{"formula": "C", "sg": "R-3", "measured": "C (Fd-3m): volume 5.67 Å³/atom (323 K, diffraction)", "xc": "RPBE", "average volume per atom [Å^3/atom]": 5.7}
{"formula": "Hf3N2O3", "sg": "Cmcm, #63", "case": "under 8 GPa pressure", "xc": "PBE0@PBE", "theoretical E_gap [eV]": 5.42}
{"formula": "delta-WN", "case": "biaxially strained by -1% in the (11-20) plane", "measured": "unstrained WN (delta, hexagonal, P-6m2): a = 2.893, c = 2.826 Å; unstrained WN (hexagonal, P-6m2): density 15940 kg/m³", "xc": "DFT (PBEsol)", "unit cell dimension a [Å]": 2.831, "length of lattice vector c [Å]": 2.849, "ρ [g/cm³]": 16.47, "mean nearest-neighbor separation [Å]": 2.167, "shortest center-to-vertex distance in the W coordination polyhedron [Å]": 2.167, "d_max from W to its first coordination shell [Å]": 2.177}
{"formula": "CoBC12P", "sg": "Ima2, #46", "xc": "DFT (PBE)", "average volume per atom [Å^3/atom]": 7.5}
{"formula": "CdZnCl4", "sg": "C2/m, #12", "case": "biaxially strained by -1.2% in the (100) plane", "xc": "PET-MAD-S 1.6+D3(BJ) (machine-learned potential)", "strain energy [meV per atom]": 1.901, "⟨σ_∥⟩ (tension positive) [GPa]": -1.133}
{"formula": "In4Ga2N3As3", "sg": "Cm, #8", "xc": "PET-MAD-S 1.6 (machine-learned potential)", "average volume per atom [Å^3/atom]": 19.5}
{"formula": "SnPtS4", "sg": "P-3m1", "case": "+2% biaxial strain in the (0001) plane, other dimensions held", "xc": "DFT-LDA", "CBM effective mass [m_0]": 0.38}
{"formula": "YPdAlO4", "sg": "I4mm, #107", "xc": "DFT (PBE)", "remark": "doubtful", "D(E) averaged from about 0.2 eV below to about 0.2 eV above E_F [states/eV per atom]": 0.124}
{"formula": "Sn4Ta4C5Ge3", "sg": "P3m1, #156", "xc": "rev-vdW-DF2", "remark": "doubtful", "length of lattice vector c [Å]": 28.95}
{"formula": "NaAuCl2", "sg": "P4/mmm", "xc": "DFT (PBE)", "softest optical mode frequency at q = 0 (negative if unstable) [cm⁻¹]": 43.41}
{"formula": "zinc-blende BP", "sg": "F-43m", "measured": "electronic permittivity 8.6 (zincblende), refractive index 3.1 (zincblende, visible range)", "xc": "PBE+D3", "⟨ε_∞⟩": 9.184, "static refractive index n(0) averaged over directions": 3.031, "n_e − n_o": 0.000}
{"formula": "YAl3In2N6", "sg": "P3m1, #156", "case": "at the lattice parameters of YAl3Ga2N6", "xc": "HSE06 hybrid DFT", "theoretical E_gap [eV]": 2.06}
{"formula": "bcc Ti", "measured": "volume 17.68 Å³/atom (298 K, diffraction)", "xc": "DFT (PBEsol)", "average volume per atom [Å^3/atom]": 16.7}
{"formula": "WMoO6", "case": "two-dimensional structure, uniaxial strain ε_xx = +1.5%, x ∥ shortest lattice vector", "xc": "revTPSS", "remark": "doubtful", "CBM depth below vacuum [eV]": 6.90}
{"formula": "FeMoPBi", "sg": "P3m1", "case": "+2.25% shear strain between [0001] and [1-100]", "xc": "DFT-LDA", "remark": "doubtful", "strain energy [meV per atom]": 2.445, "shear component of the stress tensor [GPa]": 2.184}
{"formula": "WSi2", "sg": "Fm-3m", "xc": "rSCAN", "remark": "doubtful: it includes the strain energy of another functional's geometry", "E − E(MoSi2-type) [meV per atom]": 881.9}
{"formula": "Hf2Zr2N3", "sg": "R3m", "case": "+0.8% biaxial strain in the (0001) plane", "xc": "DFT (PBE)", "unit cell dimension a [Å]": 3.246, "length of lattice vector c [Å]": 31.79, "ρ [g/cm³]": 9.984, "mean nearest-neighbor separation [Å]": 2.271, "shortest center-to-vertex distance in the Hf coordination polyhedron [Å]": 2.246, "d_max from Hf to its first coordination shell [Å]": 2.304}
{"formula": "Ba8NBi4F", "sg": "C2/m, #12", "xc": "PET-MAD-S 1.6 (machine-learned potential)", "Voigt–Reuss–Hill shear modulus [GPa]": 17.42, "VRH-averaged elastic modulus E [GPa]": 43.71}
{"formula": "TiRuIrAl", "sg": "P4mm, #99", "xc": "r2SCAN meta-GGA", "softest optical mode frequency at q = 0 (negative if unstable) [cm⁻¹]": 143.6}
{"formula": "Sn3GeSi2N8", "sg": "Pm, #6", "xc": "SevenNet-0 (machine-learned potential)", "softest optical mode frequency at q = 0 (negative if unstable) [cm⁻¹]": 70.00}
{"formula": "ZrGe5N8", "sg": "R-3m, #166", "xc": "PET-OMat-S+D3(BJ) (machine-learned potential)", "B_0 [GPa]": 201}
{"formula": "Ga2Al2As3Bi", "sg": "Pm", "case": "+0.5% uniaxial strain along [100]", "xc": "PET-MAD-S 1.6+D3(BJ) (machine-learned potential)", "average volume per atom [Å^3/atom]": 24.7}
{"formula": "CaMnNiP2", "sg": "I-4m2, #119", "xc": "SevenNet-0 (machine-learned potential)", "remark": "doubtful: it relaxed to a cell whose proportions differ from the given one's by over 8%", "enthalpy of formation [eV/atom]": -0.85}
{"formula": "WTiV2O8", "sg": "C2/m, #12", "case": "+3% uniaxial strain parallel to [100]", "xc": "DFT (PBE)", "d_max from V to its first coordination shell [Å]": 2.029, "average transverse strain [%]": -1.120}
{"formula": "4H-Ge", "sg": "P63/mmc, #194", "case": "biaxially strained by +2.25% in the (10-10) plane", "xc": "HSE06 hybrid DFT", "theoretical E_gap [eV]": 0.17}
{"formula": "corundum-type Ti2O3", "sg": "R-3c, #167", "case": "+1.5% uniaxial strain parallel to [0001]", "xc": "DFT (PBEsol)", "strain energy [meV per atom]": 1.625, "σ (uniaxial, tension positive) [GPa]": 3.345}
{"formula": "In3GaN4", "sg": "C2/m, #12", "case": "biaxially strained by -0.8% in the (001) plane", "xc": "PET-MAD-S 1.6 (machine-learned potential)", "average volume per atom [Å^3/atom]": 11.7}
{"formula": "wurtzite InP", "sg": "P63mc", "case": "+2% biaxial strain in the (0001) plane, other dimensions held", "measured": "InP (P63mc): band gap 1.42 eV (nanostructure, 300 K, photoluminescence)", "xc": "DFT (PBE)", "theoretical E_gap [eV]": 0.57}
{"formula": "monoclinic WO3", "sg": "P21/c", "case": "-0.8% uniaxial strain along [001]", "measured": "unstrained WO3 (P21/c): smallest direct gap 3.5 eV (direct optical gap, photoelectrochemical)", "xc": "HSE06@PBE", "remark": "doubtful: the cells may differ in a second way, such as a distortion that only some of them made, so their differences needn't come from the stated change", "theoretical direct gap E_g,dir [eV]": 2.958}
{"formula": "In5PAs4", "sg": "I-4, #82", "xc": "DFT (PBEsol)", "unit cell dimension a [Å]": 9.556, "length of lattice vector c [Å]": 6.046, "ρ [g/cm³]": 5.442, "mean nearest-neighbor separation [Å]": 2.594, "shortest center-to-vertex distance in the As coordination polyhedron [Å]": 2.631, "d_max from As to its first coordination shell [Å]": 2.636}
{"formula": "double perovskite Sr2MgWO6", "sg": "I4/m, #87", "case": "biaxially strained by -1.2% in the (001) plane", "xc": "SevenNet-0 (machine-learned potential)", "strain energy [meV per atom]": 2.307, "⟨σ_∥⟩ (tension positive) [GPa]": -2.420}
{"formula": "CoAg", "sg": "Cmmm, #65", "xc": "LAK", "D(E) averaged from about 0.2 eV below to about 0.2 eV above E_F [states/eV per atom]": 0.472, "mean Fermi velocity ⟨v_F⟩ [10⁵ m/s]": 5.665, "near-E_F spin polarization [%]": -48.98, "highest spin moment of any atom [μ_B]": 2.117}